{"formula": "Zr2HfSnTe8", "sg": "P2/m", "xc": "PBE+D3(BJ)", "volume [Å³/atom]": 29.8}
{"formula": "ScCu3", "sg": "I4/mmm", "xc": "PET-OMat-S (machine-learned potential)", "volume [Å³/atom]": 14.3}
{"formula": "GaP", "xc": "PET-OMat-S+D3(BJ) (machine-learned potential)", "volume [Å³/atom]": 20.2, "experimental value": "volume = 20.24 Å³/atom (diffraction)"}
{"formula": "InTe", "sg": "P63/mmc", "xc": "PET-MAD-S 1.6+D3(BJ) (machine-learned potential)", "volume [Å³/atom]": 35.4, "experimental value": "InTe (Fm-3m): volume = 29.22 Å³/atom (diffraction)"}
{"formula": "L12-ordered CuAu3", "xc": "PBEsol", "volume [Å³/atom]": 15.7, "experimental value": "volume = 17.07 Å³/atom (diffraction)"}
{"formula": "Si4GeC2Sn", "sg": "Pm", "xc": "GFN1-xTB (tight binding)", "remark": "doubtful: it relaxed to a cell whose proportions differ from the given one's by over 8%", "volume [Å³/atom]": 16.5}
{"formula": "RuSe2", "sg": "Pa-3", "xc": "PBE", "volume [Å³/atom]": 18.0, "experimental value": "volume = 17.41 Å³/atom (diffraction)"}
{"formula": "GeSb2SeTe3", "sg": "R3m", "xc": "rev-vdW-DF2", "volume [Å³/atom]": 29.7}
{"formula": "KCu3S2", "sg": "C2/m", "xc": "PBEsol", "volume [Å³/atom]": 17.2, "experimental value": "volume = 18.23 Å³/atom (diffraction)"}
{"formula": "CrB4", "sg": "Immm", "xc": "PBEsol", "volume [Å³/atom]": 7.3, "experimental value": "volume = 7.48 Å³/atom (293 K, diffraction)"}
{"formula": "B2 MgAg", "xc": "SevenNet-l3i5 (machine-learned potential)", "volume [Å³/atom]": 18.6, "experimental value": "volume = 18.00 Å³/atom (diffraction)"}
{"formula": "Sr2Pt3O8", "sg": "R-3m", "xc": "PBE", "volume [Å³/atom]": 14.7}